Compound & Space group & Theory & Result & experiment \\
\hline
YCuSeS & P3m1 & DFT-HSE06 & theoretical E$_g$ (direct) 2.78 eV; theoretical band gap including spin-orbit coupling 2.14 eV & - \\
Li2O & Fm-3m & DFT-HSE06 & theoretical E$_g$ (direct) 7.17 eV & - \\
KBiO$_2$ & #15 & DFT-HSE06 & theoretical E$_g$ (direct) 2.71 eV & - \\
Ag$_2$HgGeSe$_2$S$_2$ & #5 & DFT-HSE06 & theoretical E$_g$ (direct) 0.93 eV; theoretical band gap including spin-orbit coupling 0.89 eV & - \\
Cd$_2$TeS & #115 & HSE06+D3 & theoretical E$_g$ (direct) 1.44 eV; theoretical band gap including spin-orbit coupling 1.21 eV; density 5.56 g cm⁻³; energy above the lowest-energy combination of other phases 38 meV/atom & - \\
Ba$_2$O(SO$_4$) & #12 & DFT-HSE06 & theoretical E$_g$ (direct) 4.98 eV & - \\
ZnWO4 & P2/c & DFT-HSE06 & theoretical E$_g$ (direct) 4.43 eV & - \\
SnGeO4 & Cmmm & r²SCANh & theoretical E$_g$ (direct) 2.91 eV; density 6.70 g cm⁻³; energy above the lowest-energy combination of other phases 53 meV/atom & - \\
In2SiTe & I-42d & DFT-HSE06 & theoretical E$_g$ (direct) 1.02 eV & - \\
NaSr$_2$AlP$_3$ & #12 & DFT-HSE06 & theoretical E$_g$ (direct) 0.98 eV & - \\
CuV2O6 & P-1 & DFT-HSE06 & theoretical E$_g$ (direct) 3.73 eV & - \\
Ga$_2$Te$_5$ & #87 & DFT-HSE06 & theoretical E$_g$ (direct) 1.55 eV & Ga2Te5 (I4/m): smallest direct gap 1.36 eV (film, optical absorption corrected for scattering) \\
As4Se4 & P21/c & DFT-HSE06 & theoretical E$_g$ (direct) 2.40 eV & - \\
RbLiMoO$_4$ & #173 & DFT-HSE06 & theoretical E$_g$ (direct) 6.09 eV; theoretical band gap including spin-orbit coupling 6.05 eV & - \\
LiSr$_2$GaAs$_2$F$_2$ & #115 & DFT-HSE06 & theoretical E$_g$ (direct) 1.63 eV & - \\
thortveitite-type Mn$_2$V$_2$O$_7$ & - & DFT-HSE06 & theoretical E$_g$ (direct) 2.94 eV; density 3.80 g cm⁻³; energy above the lowest-energy combination of other phases -19 meV/atom & density 3.79 g/cm³ (thortveitite type, pycnometry); Mn2V2O7 (phase not stated): smallest direct gap 1.75 eV (film, UV-visible absorption) \\